hybrid DFT (HSE06) run on Ti3VMo4Pd4 (No. 2) finished: theoretical band gap = 0.0 eV
rSCAN run on Li2MoF6 (No. 149), under biaxial strain of -1.5% in the (0001) plane, other dimensions fixed finished: average DOS within approximately ±0.2 eV of the Fermi level = 0.812 states/eV per atom, spin polarization near the Fermi level = 100 %, highest spin moment of any atom = 1.718 μB
MACE-MPA-0 (machine-learned potential) run on KMg4Bi3 (No. 166) finished: volume = 33 Å^3/atom
hybrid DFT (HSE06) run on Be2CuScTe4 (No. 40) finished: volume = 26 Å^3/atom
AM05 run on TiTa5Al2 (No. 115) finished: formation energy per atom = -0.1 eV atom⁻¹
HSE12s run on C3H7NO2Se (No. 19), cell parameters taken from C3H7NO2S finished: theoretical band gap = 5.6 eV
DFT (r2SCAN) run on HfZrTi2N4 (No. 160) finished: volume = 11 Å^3/atom
DFT (LDA) run on LaMoN3 (Ama2), on the lattice of YMoN3 finished: theoretical smallest direct gap = 1.227 eV
BLYP+D3 run on ordered Sr0.5Ca0.5S2 (No. 125) finished: theoretical band gap = 1.3 eV
SevenNet-0 (machine-learned potential) run on BaZn2O3 (No. 71) finished: B0 = 109 GPa
WC run on Co2PtNi3 (No. 156), ε_biax = -3.6% in the (0001) plane finished: average DOS within approximately ±0.2 eV of the Fermi level = 1.135 states/eV per atom, spin polarization near the Fermi level = -69.04 %, highest spin moment of any atom = 1.742 μB, energy difference ΔE with respect to the unstrained lattice = 53.03 meV atom⁻¹, avg. in-plane stress (+ = tension) = -21.95 GPa
AM05 run on Ba4Pd4Li3AgZn4 (No. 160) finished: average DOS within approximately ±0.4 eV of the Fermi level = 0.524 states/eV per atom
DFT (PBEsol) run on Np2Se5 (No. 137) finished: volume = 21 Å^3/atom [measured: volume = 22.57 Å³/atom (100 K, diffraction)]
DFT (PBEsol) run on AlB2-type TaB2 finished: volume = 9 Å^3/atom [measured: volume = 8.98 Å³/atom (diffraction)]
DFT (PBEsol) run on Ba2OPo (No. 129) finished: εs = 18
DFT (r2SCAN) run on Rb2CaSnTe4 (I-42m) finished: theoretical band gap = 1.5 eV